compound, space group, system, theory, result, experimental value
GaAlN2, Cm, -0.8% biaxial strain in the (001) plane, DFT-r2SCAN, hole effective mass mh* harmonically averaged over directions 0.638 m_e; strain energy 1.927 meV atom⁻¹; mean in-plane stress (negative in compression) -3.310 GPa, -
trigonal Bi2SiN2O2, P-3m1, -, SCAN, hole effective mass mh* harmonically averaged over directions 1.186 m_e; 50th-percentile optical transition energy 4.828 eV, -
Sr2NiWO6, I4/m, "+2% uniaxial strain along [001], other dimensions held", mBJ, hole effective mass mh* harmonically averaged over directions 0.830 m_e; maximum spin magnetic moment on a single atom 1.808 Bohr magnetons, "unstrained Sr2NiWO6 (tetragonal B-site ordered double perovskite, I4/m): ordered moment = 1.9 μB (for Ni, 1.5 K, neutron powder diffraction)"
tetragonal Tl2SeCl4Br2, I4/mmm, +1.5% biaxial strain in the (001) plane, TM, hole effective mass mh* harmonically averaged over directions 2.103 m_e, -